Calculated properties

compound & symmetry & case & method & remark & result & expt. \\
\hline
LiRuF₆ & R3̄, No. 148 & - & PBE & - & crystal density 3.334 g/cm3; mean distance to the closest neighbouring atom 1.908 Å; cell parameter a 5.297 Å; unit-cell parameter c 13.65 Å; ⟨d_NN⟩ (Ru site, 6-fold coordination) 1.887 Å & a = 5.074, c = 13.524 Å (299 K, synchrotron powder XRD) \\
Hg4PbSiP4 & Amm2 & at 4 GPa & PBEsol & - & crystal density 9.971 g/cm3; mean distance to the closest neighbouring atom 2.496 Å; shortest bond length from P to its first coordination sphere 2.311 Å; longest P–X distance (X = first-shell neighbor) 2.311 Å; ΔV/V -16.55 % & - \\
Ru₃AgS₃ & P6₃/m, No. 176 & - & LDA & - & crystal density 7.875 g/cm3; mean distance to the closest neighbouring atom 2.421 Å; cell parameter a 7.579 Å; unit-cell parameter c 4.300 Å; ⟨d_NN⟩ (Ru site, 11-fold coordination) 2.590 Å & - \\
In₂BAlN₄ & I4̄, No. 82 & - & r²SCAN & - & crystal density 6.009 g/cm3; mean distance to the closest neighbouring atom 1.790 Å; cell parameter a 4.581 Å; unit-cell parameter c 8.520 Å; ⟨d_NN⟩ (B site, 4-fold coordination) 1.616 Å & - \\
SnC & P6₃mc, No. 186 & - & PBE & - & crystal density 6.619 g/cm3; mean distance to the closest neighbouring atom 2.199 Å; cell parameter a 3.591 Å; unit-cell parameter c 11.74 Å; ⟨d_NN⟩ (Sn site, 4-fold coordination) 2.200 Å & - \\
InGa₄As₂Sb₃ & R3m, No. 160 & - & PBEsol & - & crystal density 5.518 g/cm3; mean distance to the closest neighbouring atom 2.550 Å; cell parameter a 4.261 Å; unit-cell parameter c 52.18 Å; ⟨d_NN⟩ (As site, 4-fold coordination) 2.558 Å & - \\
BaSc₂Zr & P6̄m2, No. 187 & - & PBEsol & - & crystal density 4.739 g/cm3; mean distance to the closest neighbouring atom 3.178 Å; cell parameter a 3.381 Å; unit-cell parameter c 11.27 Å; ⟨d_NN⟩ (Sc site, 12-fold coordination) 3.408 Å & - \\
TaSi₃C₂Ge₂ & Cmm2, No. 35 & - & r²SCAN & - & crystal density 5.798 g/cm3; mean distance to the closest neighbouring atom 2.042 Å; cell parameter a 6.206 Å; length of lattice vector b 7.383 Å; unit-cell parameter c 5.431 Å; ⟨d_NN⟩ (Ta site, 4-fold coordination) 2.353 Å & - \\
HgZnTe₂ & P3m1, No. 156 & - & PBEsol & - & crystal density 6.938 g/cm3; mean distance to the closest neighbouring atom 2.685 Å; cell parameter a 4.434 Å; unit-cell parameter c 7.326 Å; ⟨d_NN⟩ (Te site, 4-fold coordination) 2.729 Å & - \\
AuAlO₂ & I4mm, No. 107 & under 8 GPa & r2SCAN+D3(BJ) & - & crystal density 8.024 g/cm3; mean distance to the closest neighbouring atom 1.934 Å; ⟨d_NN⟩ (Au site, 4-fold coordination) 2.367 Å & - \\
Fe3MnPtNi & P4mm & - & PBEsol & doubtful & crystal density 11.36 g/cm3; mean distance to the closest neighbouring atom 2.486 Å; cell parameter a 2.559 Å; unit-cell parameter c 10.63 Å; ⟨d_NN⟩ (Mn site, 14-fold coordination) 2.639 Å & - \\
BaCaSn₂O₆ & Pmm2, No. 25 & - & PBEsol & - & crystal density 6.210 g/cm3; mean distance to the closest neighbouring atom 2.152 Å; cell parameter a 4.070 Å; length of lattice vector b 5.768 Å; unit-cell parameter c 5.819 Å; ⟨d_NN⟩ (Sn site, 6-fold coordination) 2.047 Å & - \\
AlB₄N₄P & Cm, No. 8 & under 7.5 GPa & rev-vdW-DF2 & - & crystal density 2.871 g/cm3; mean distance to the closest neighbouring atom 1.519 Å; shortest bond length from N to its first coordination sphere 1.377 Å; longest N–X distance (X = first-shell neighbor) 1.574 Å; ΔV/V -19.21 % & - \\
spinel ZnRh₂O₄ & - & under biaxial strain of +1% in the (001) plane & PBE & - & crystal density 6.900 g/cm3; mean distance to the closest neighbouring atom 2.046 Å; shortest bond length from Rh to its first coordination sphere 2.064 Å; longest Rh–X distance (X = first-shell neighbor) 2.071 Å; lattice strain Δd/d_0 of the (001) planes -1.133 % & - \\
L12 FePd₃ & Pm3̄m, No. 221 & under biaxial strain of +1.6% in the (110) plane & PBEsol & - & crystal density 10.91 g/cm3; mean distance to the closest neighbouring atom 2.672 Å; shortest bond length from Fe to its first coordination sphere 2.672 Å; longest Fe–X distance (X = first-shell neighbor) 2.748 Å; lattice strain Δd/d_0 of the (110) planes -1.215 % & - \\
Fe2MnNi & P2/m & - & PBE & not the ground state & crystal density 8.605 g/cm3; mean distance to the closest neighbouring atom 2.469 Å; cell parameter a 4.316 Å; length of lattice vector b 2.469 Å; unit-cell parameter c 4.325 Å; lattice parameter β (conventional cell) 109.4 degrees & - \\
CoNi₃Cu₈ & Pm3̄m, No. 221 & under biaxial strain of -1.2% in the (110) plane & PBE & - & crystal density 7.443 g/cm3; mean distance to the closest neighbouring atom 2.370 Å; shortest bond length from Co to its first coordination sphere 2.381 Å; longest Co–X distance (X = first-shell neighbor) 2.396 Å; lattice strain Δd/d_0 of the (110) planes 1.876 % & - \\
BaSr2Zr3O9 & P-3m1 & - & PBE & - & crystal density 5.491 g/cm3; mean distance to the closest neighbouring atom 2.256 Å; cell parameter a 5.928 Å; unit-cell parameter c 7.257 Å; ⟨d_NN⟩ (Zr site, 6-fold coordination) 2.096 Å & - \\
PbSiGe₂ & P4̄m2, No. 115 & - & r²SCAN & - & crystal density 6.084 g/cm3; mean distance to the closest neighbouring atom 2.513 Å; cell parameter a 4.154 Å; unit-cell parameter c 6.018 Å; ⟨d_NN⟩ (Pb site, 4-fold coordination) 2.682 Å & - \\
Co₂AgPd₂Si₅ & P4mm, No. 99 & - & PBEsol & - & crystal density 7.396 g/cm3; mean distance to the closest neighbouring atom 2.496 Å; cell parameter a 2.803 Å; unit-cell parameter c 16.54 Å; ⟨d_NN⟩ (Ag site, 13-fold coordination) 2.922 Å & - \\
HgNO3 & R3m & - & r²SCAN & - & crystal density 6.312 g/cm3; mean distance to the closest neighbouring atom 1.565 Å; cell parameter a 5.249 Å; ⟨d_NN⟩ (Hg site, 9-fold coordination) 2.750 Å & - \\
Ba2ZrPbO6 & P4/mmm & - & PBE & - & crystal density 7.092 g/cm3; mean distance to the closest neighbouring atom 2.292 Å; cell parameter a 6.041 Å; unit-cell parameter c 4.292 Å; ⟨d_NN⟩ (Zr site, 6-fold coordination) 2.107 Å & - \\
Ti₄S₃Se₅ & P3m1, No. 156 & - & rev-vdW-DF2 & - & crystal density 4.611 g/cm3; mean distance to the closest neighbouring atom 2.485 Å; cell parameter a 3.464 Å; unit-cell parameter c 23.65 Å; ⟨d_NN⟩ (Ti site, 6-fold coordination) 2.505 Å & - \\
WTi₂ZrN₄ & P2/m, No. 10 & - & PBEsol & - & crystal density 8.806 g/cm3; mean distance to the closest neighbouring atom 2.126 Å; cell parameter a 5.249 Å; length of lattice vector b 3.049 Å; unit-cell parameter c 5.331 Å; lattice parameter β (conventional cell) 109.4 degrees & - \\